[r2SCAN+D3(BJ)-ATM] monoclinic Cs5F4Cl [C2/m]: cell volume per atom = 29.5 Å3/atom
[PBEsol] A15 V3Ga: cell volume per atom = 13.2 Å3/atom
[PET-OMat-S+D3(BJ) (machine-learned potential)] BaAg2SnS2Se2 [C2], -2% biaxial strain in the (001) plane: cell volume per atom = 25.5 Å3/atom
[GFN1-xTB (tight binding)] hexagonal PbTe [P63/mmc], ε_[11-20] = -1.6%, uniaxial: cell volume per atom = 30.0 Å3/atom; vs measured: unstrained PbTe (Fm-3m): volume = 33.60 Å³/atom (diffraction)
[rev-vdW-DF2] Ruddlesden-Popper Ba2SnO4 [I4/mmm], -0.8% biaxial strain in the (001) plane: cell volume per atom = 16.4 Å3/atom; vs measured: unstrained Ba2SnO4 (I4/mmm): volume = 16.17 Å³/atom (diffraction)
[HSE06] tetragonal BAl4N2As3 [I-4m2]: cell volume per atom = 15.2 Å3/atom
[rev-vdW-DF2] Cs3Bi2Br9 [P-3m1], -3% biaxial strain in the (0001) plane: cell volume per atom = 37.6 Å3/atom; vs measured: unstrained Cs3Bi2Br9 (P-3m1): volume = 38.79 Å³/atom (diffraction)
[vdW-DF] tetragonal Mg2Y2ZnAu3 [I4mm]: cell volume per atom = 21.0 Å3/atom
[r2SCAN] rhombohedral Ca2Ir3Si [R-3m]: cell volume per atom = 17.2 Å3/atom
[HSE06+D3(BJ)] monoclinic SbS2 [C2/m], -1% (001) biaxial strain: cell volume per atom = 21.3 Å3/atom
[PBEsol] Ga5AlP2As4 [R3]: cell volume per atom = 21.8 Å3/atom
[r2SCAN] BiSbO4 [Cmc21]: cell volume per atom = 13.3 Å3/atom; vs measured: BiSbO4 (C2/c): volume = 12.86 Å³/atom (293 K, diffraction)
[OFR2] monoclinic TiGeN2O [Cc]: cell volume per atom = 15.3 Å3/atom
[rVV10] SnTe [Pnma]: cell volume per atom = 34.1 Å3/atom; vs measured: SnTe (Fm-3m): volume = 31.11 Å³/atom (diffraction)
[PBEsol] orthorhombic CoMo3 [Immm], ε_[001] = -0.5%, uniaxial: cell volume per atom = 14.2 Å3/atom
[MACE-MPA-0 (machine-learned potential)] Ti2Se [P63/mmc]: cell volume per atom = 17.9 Å3/atom; vs measured: Ti2Se (Pnnm): volume = 16.46 Å³/atom (diffraction)